Computed values

Within r2SCAN+rVV10, SrPbTi<sub>2</sub>O<sub>6</sub> [P4/mmm, #123] (-1% isotropic strain within the (001) plane) is found to have an atomic volume of 11.8 Å3/atom.
Within r2SCAN+D3(BJ), rutile MgF2 [P42/mnm] (-3.6% biaxial strain in the (001) plane) is found to have an atomic volume of 10.2 Å3/atom. As measured, unstrained MgF2 (P42/mnm) has a volume of 10.87 Å³/atom (diffraction).
Within PBE, purple plague (AuAl<sub>2</sub>) is found to have an atomic volume of 18.4 Å3/atom. Measurements on AuAl2 (Fm-3m) find a volume of 18.00 Å³/atom (diffraction).
Within SevenNet-l3i5 (machine-learned potential), TaN [P63/mmc] is found to have an atomic volume of 10.9 Å3/atom. In experiments on it, the volume is 9.89 Å³/atom (diffraction).